Computed values

hexagonal tungsten sulfide (WS₂) in P6₃/mmc, 2D sheet, 1 layer thick by GGA-PBE -> electron affinity (EA) 3.8 eV; vs experimental value: WS2 (R3m): electron affinity 3.62 eV (film, 1 layer, inverse photoemission with UPS)
D019 Mg₃Cd(101̄1) slab, d_slab = 11.0 Å by GGA-PBEsol -> average nearest-neighbor distance ⟨d_NN⟩ 3.026 Å, film thickness t from the outermost nuclear positions 10.61 Å, closest atom–atom distance 2.961 Å